formula	space group	case	functional	remark	result	experiment
Na2ZnGeO4	P-3m1	-	PBEsol	-	ρ 3.865 g/cm³; mean nearest-neighbor separation 2.057 Å; lattice parameter a 3.114 Å; cell length c 12.69 Å; average Zn-site bond length (6 nearest neighbors) 2.075 Å	-
Ge6Si5C	P3m1	at 20 GPa	PBEsol	-	V/N 17 A^3/atom	-
TiZrCN	P4/mmm	+1.5% uniaxial strain along [100]	PBEsol	-	calculated bandgap energy 0.0 eV	-
Ni3Fe	Pmmn	+1% biaxial strain in the (001) plane	PBE	-	longest Ni–neighbour distance in the first coordination sphere 2.558 Å; lattice strain Δd/d0 of the (001) planes -0.805 %	-
HfS2 (hafnium disulfide)	-	atomically thin sheet	PBE	-	in-plane ⟨Y2D⟩ 77.49 N/m	-
In2Ge2O5	P-3m1	-	rVV10	doubtful	hole effective mass (harmonic mean over directions) 1.188 m_0	-
rock-salt tin selenide	-	-	PBE	-	bulk modulus 48 GPa	SnSe (GeS-type orthorhombic (Phase I), Pnma): bulk modulus = 39.8 GPa (powder, 300 K, EOS fit to synchrotron XRD P-V data)
InAlBN3	P3m1	-	r2SCAN+rVV10	-	formation energy per atom -0.5 eV/atom	-